First-principles data

formula & symmetry & case & functional & remark & average volume per atom [Å^3/atom] & experimental value \\
\hline
ScGaAlN3 & P3m1 & -0.5% uniaxial strain along [1-100] & GGA-PBEsol & - & 10 & - \\
tetragonal AgBO$_{2}$ (silver metaborate) & I-42d & - & rev-vdW-DF2 & - & 9 & - \\
monoclinic LaBi$_{2}$As & C2/m & - & HISS & - & 28 & - \\
BaZnGe & Cmcm & - & r2SCAN meta-GGA & - & 28 & BaZnGe (P63/mmc): volume = 27.68 Å³/atom (diffraction) \\
trigonal Ga$_{2}$Al$_{4}$N$_{5}$P & P3m1 & - & HSEsol+SOC & - & 12 & - \\
cubic Ag$_{3}$SbO$_{4}$ & P-43n & [110] axis strained uniaxially by +2% & PET-OMat-S (machine-learned potential) & - & 16 & - \\
trigonal TiPt$_{2}$S$_{2}$Se$_{4}$ & P3m1 & under 1 GPa & GFN1-xTB (tight binding) & doubtful: it relaxed to a cell whose proportions differ from the given one's by over 8% & 18 & - \\
trigonal MgYIr$_{2}$Ga$_{2}$ & P-3m1 & (0001) biaxial strain, ε = -2% & HSE06 hybrid DFT & - & 17 & - \\
tetragonal ZnGa$_{2}$SiAs$_{4}$ & I-42m & (100) biaxial strain, ε = +2% & HISS & - & 22 & - \\
rhombohedral BaSrPBr & R3m & - & PBEsol+D3(BJ) & - & 32 & - \\
SiC & I212121 & +1% biaxial strain in the (001) plane & non-SCC DFTB (tight binding) & - & 12 & unstrained SiC (R3m): volume = 10.36 Å³/atom (diffraction) \\
RbAuC2 & P4/mmm & -4.5% uniaxial strain along [001] & r2SCAN meta-GGA & - & 25 & - \\
monoclinic TiPtSTe$_{3}$ & Pm & - & rVV10 & - & 26 & - \\
BaSrCa2Ni4Si4 & I4mm & - & GGA-PBEsol & - & 21 & - \\
cubic CsK$_{2}$P & Fm-3m & - & AFQMC & - & 33 & - \\
monoclinic Al$_{4}$N$_{3}$P & Pm & - & r2SCAN meta-GGA & - & 12 & - \\
trigonal TaNbSi$_{2}$C$_{4}$ & P3m1 & - & HSE06 hybrid DFT & - & 12 & - \\
rhombohedral PbZrO$_{3}$ (lead zirconate) & R-3 & - & r2SCAN+rVV10 & - & 16 & PbZrO3 (Pbam): volume = 14.27 Å³/atom (100 K, diffraction) \\
tetragonal CaPd$_{2}$PAs & I4mm & - & MACE-MPA-0 (machine-learned potential) & - & 18 & - \\
orthorhombic Fe$_{6}$Al$_{3}$VSi$_{2}$ & Cmmm & - & GGA-PBEsol & - & 11 & - \\
monoclinic FeLa$_{2}$TiO$_{6}$ & P2$_{1}$/c & - & GGA-PBEsol & - & 12 & - \\
trigonal IrPt$_{2}$Al$_{2}$ & P-3m1 & under 10 GPa & PET-OMAD-S (machine-learned potential) & - & 14 & - \\
orthorhombic V$_{2}$Ni & Fmmm & - & PET-OMat-S (machine-learned potential) & - & 12 & - \\
trigonal Zn$_{2}$OSe & P3m1 & under 1 GPa & r2SCANh & - & 17 & - \\
anti-CdCl2-type diyttrium carbide & - & - & MS-B86bl & - & 23 & volume = 22.71 Å³/atom (diffraction) \\
rhombohedral CdZn$_{4}$O$_{5}$ & R3m & (0001) biaxial strain, ε = +3% & r2SCAN meta-GGA & - & 13 & - \\
Cs2H2SSe & Pm & - & DFT-LDA & - & 29 & - \\
orthorhombic Au$_{3}$In$_{4}$ & Cmmm & - & GGA-PBEsol & - & 22 & - \\
CsBrCl2 & P63/mmc & - & r2SCAN meta-GGA & - & 51 & - \\
cubic KRbSe & F-43m & - & SevenNet-0 (machine-learned potential) & - & 42 & - \\
TaIr3 & P63/mmc & - & HSE06 hybrid DFT & - & 15 & TaIr3 (Pm-3m): volume = 14.67 Å³/atom (diffraction) \\
L12 TiPd$_{3}$ & - & (001) biaxial strain, ε = -2% & rVV10 & - & 15 & unstrained TiPd3 (Pm-3m): volume = 13.94 Å³/atom (diffraction) \\